Computed values

When Sc2KCsO4 (space group Pm) is calculated with DFT (r2SCAN), the electronic contribution to the dielectric constant is 3.90, the lowest zone-centre optical mode frequency is 77 1/cm, the ω_max(Γ) with LO–TO splitting is 606 1/cm, the average frequency of the IR-active modes is 214 1/cm and the lattice contribution to the static permittivity is 15.1.
When BiTlSe2 (space group R-3m) is calculated with DFT (r2SCAN), the electronic contribution to the dielectric constant is 15.71, the lowest zone-centre optical mode frequency is 40 1/cm and the highest vibrational frequency is 159 1/cm.
When BiF3 (space group R-3) is calculated with DFT (r2SCAN), the electronic contribution to the dielectric constant is 3.08.
We ran DFT (r2SCAN) on BiY3O6 (space group Ia-3) and found that its electronic contribution to the dielectric constant is 4.36, its lowest zone-centre optical mode frequency is 51 1/cm, its ω_max(Γ) with LO–TO splitting is 594 1/cm and its average frequency of the IR-active modes is 147 1/cm.
We ran DFT (r2SCAN) on Zn2(TeO3)Cl2 (space group P21/m) and found that its electronic contribution to the dielectric constant is 3.83.
We ran DFT (r2SCAN) on KSbO2 (space group C2/c) and found that its electronic contribution to the dielectric constant is 3.54, its lowest zone-centre optical mode frequency is 67 1/cm and its ω_max(Γ) with LO–TO splitting is 656 1/cm.
We ran DFT (r2SCAN) on double perovskite WCa3O6 and found that its electronic contribution to the dielectric constant is 4.04, its lowest zone-centre optical mode frequency is 77 1/cm, its ω_max(Γ) with LO–TO splitting is 812 1/cm and its average frequency of the IR-active modes is 141 1/cm.
We ran DFT (r2SCAN) on low-cristobalite GaPO4 and found that its electronic contribution to the dielectric constant is 2.46, its minimum optical vibrational frequency is 65 1/cm, its ω_max(Γ) with LO–TO splitting is 1209 1/cm and its dielectric factor 1/ε∞ − 1/ε0 in the Fröhlich coupling is 0.195. Experimentally, GaPO4 (P3121) has an electronic permittivity of 2.57 (optical).